First-principles data

With r²SCAN, we obtain for lithium substituting for gallium (LiGa) in SC16 GaAs (Pa3̄) (1 out of 32) a cell parameter a of 6.955 Å, a doped-site bond distance d_avg, averaged over the 4 nearest neighbours of 2.565 Å and a ΔV_atom/V_atom of -0.319 %. With HSE06, we obtain for neutral hydrogen in an interstitial position (Hᵢ) in rhombohedral BeCd₄SSe₄ (R3m) (supercell size: 40 atoms, reference: pure elements) (remark: doubtful: it includes the strain energy of another functional's geometry) an E_f of 2.18 eV. Calculations on La substituting for Hf in Hf2Cr3Si (P63/mmc) (1 in 12) with HSE06 yield an electronic DOS in a window of about ±0.4 eV centered on the Fermi energy of 0.616 states/eV per atom. Calculations on monoclinic ordered PtS₀.₅Se₀.₇₅Te₀.₇₅ (Cm) with rVV10 yield an electronic DOS in a window of about ±0.4 eV centered on the Fermi energy of 0.368 states/eV per atom. With r²SCAN, we obtain for nickel substituting for cobalt (NiCo) in cubic ScZrRuCo (F4̄3m) (1 out of 8) (remark: doubtful: the cells may be in different spin or electronic states, so their differences needn't come from the stated change) a substitution energy of -1.60 eV. With LDA, we obtain for the (112̄0) rhombohedral ordered Cs₀.₈K₀.₂H surface (R3̄m) (4.3-Å-thick slab) (remark: doubtful: the pseudopotential, basis or grid may have caused an error) a calculated E_gap of 2.91 eV. Calculations on the (001) monoclinic VB₃ surface (C2/m) (5.5-Å-thick slab) with LDA yield a work function Φ of 4.72 eV. Calculations on Y4Cu2ZnGa (R-3m) with HSE06 yield an electronic DOS in a window of about ±0.4 eV centered on the Fermi energy of 0.556 states/eV per atom. With MACE-MPA-0 (machine-learned potential), we obtain for cubic K₃WS₄ (I4̄3m) a formation enthalpy of -0.97 eV/atom. With LDA, we obtain for tetragonal Ru₂CuAl₃ (P4/nmm) an electronic DOS in a window of about ±0.4 eV centered on the Fermi energy of 0.344 states/eV per atom. Calculations on the (001) tetragonal MoSn₂O₆ surface (P4₂/mnm) (14.6-Å-thick slab) with GGA-PBEsol yield an electronic DOS in a window of about ±0.2 eV centered on the Fermi energy of 0.236 states/eV per atom, a spin polarization P close to the Fermi level of 19.82 % and a highest spin moment of any atom of 0.886 μ_B. Calculations on the (112̄0) trigonal PtNi₂Cu₃ surface (P3m1) (3.9-Å-thick slab) with GGA-PBEsol yield a work function Φ of 4.83 eV. With HSE06, we obtain for Zr substituting for Hf in ScHf2Co4Si4 (C2/m) (1 in 6) an electronic DOS in a window of about ±0.4 eV centered on the Fermi energy of 0.389 states/eV per atom. Calculations on Bi substituting for Sn (site 5 of 5) in Sn5Ge3Si4 (Pm) (1 in 10) with r²SCAN yield an electronic DOS in a window of about ±0.4 eV centered on the Fermi energy of 0.178 states/eV per atom. Calculations on a neutral C-on-Ge antisite (site 5 of 6) in Sn2Si5CGe6 (P1) (28-atom cell, from the pure elements) with r2SCAN+rVV10 (remark: doubtful: it includes the strain energy of another functional's geometry) yield an E_f of 2.00 eV. With r²SCAN, we obtain for CdZn2S2Te (Imm2) a calculated largest eigenvalue gap in the neighborhood of the Fermi level of 1.069 eV and a calculated occupied-unoccupied gap of 1.069 eV. With HSE06, we obtain for orthorhombic SrPb₃TiVO₈ (Amm2) a highest spin moment of any atom of 0.970 μ_B. With r²SCAN, we obtain for the (100) monoclinic Pd₃Ag₈ surface (C2/m) (8.6-Å-thick slab) a work function Φ of 4.32 eV. With GW (G0W0 from PBEsol), we obtain for orthorhombic ordered W₀.₅Mo₀.₅Se₁.₅Te₀.₅ (Pmm2) a calculated largest eigenvalue gap in the neighborhood of the Fermi level of 1.087 eV and a calculated occupied-unoccupied gap of 1.087 eV. With GGA-PBEsol, we obtain for cadmium substituting for palladium (CdPd) (site 2 of 3) in orthorhombic Ba₂Pd₄SbBi₃ (C222) (1 out of 12) a cell parameter a of 6.853 Å, a b of 6.850 Å, a unit-cell parameter c of 10.87 Å, a doped-site bond distance d_avg, averaged over the 4 nearest neighbours of 2.918 Å and a ΔV_atom/V_atom of 1.276 %. With PET-OMat-S (machine-learned potential), we obtain for Co2PdSi2 (P4/mbm) a B_0 of 202 GPa. Calculations on cubic BAs (F-43m) with HSE06@PBE yield a calculated E_gap of 1.83 eV. In experiments on BAs (F-43m), the band gap is 1.83 eV (zincblende, single crystal, UV-Vis transmission). Calculations on tungsten substituting for niobium (WNb) (site 1 of 2) in hexagonal Nb₄ZnAlC₂ (P6̄m2) (1 out of 16) with r²SCAN yield an electronic DOS in a window of about ±0.4 eV centered on the Fermi energy of 0.438 states/eV per atom. With r2SCAN+rVV10, we obtain for a neutral Kr interstitial in FrSrF3 (Pm-3m) (35-atom cell, from the pure elements) an E_f of 1.90 eV.